[rVV10] Sn2Cd6Se5Te3 (Pm): volume = 27.0 Å³/atom
[SevenNet-l3i5 (machine-learned potential)] monoclinic MgCd₂Zn₂HgO₆ (Cm): volume = 14.8 Å³/atom
[PBEsol] rhombohedral Li₄Au₂AlPb (R3m): volume = 16.4 Å³/atom
[PBE+D3(BJ)] CdI2 (R-3m): volume = 35.6 Å³/atom; vs experiment: CdI2 (P3m1): volume 35.48 Å³/atom (diffraction)
[PET-MAD-S 1.6 (machine-learned potential)] trigonal Li₂ClI (P3m1): volume = 26.2 Å³/atom
[SevenNet-l3i5+D3(BJ) (machine-learned potential)] tetragonal BaSrZr₂O₆ (P4/mmm): volume = 14.8 Å³/atom
[PBE+D3] cubic GaAlC (F4̄3m): volume = 13.9 Å³/atom
[r2SCAN+D3(BJ)] trigonal Hf₃Zr₂S₃Se₇ (P3m1), biaxial ε∥ = +1.5%, (0001) plane: volume = 25.0 Å³/atom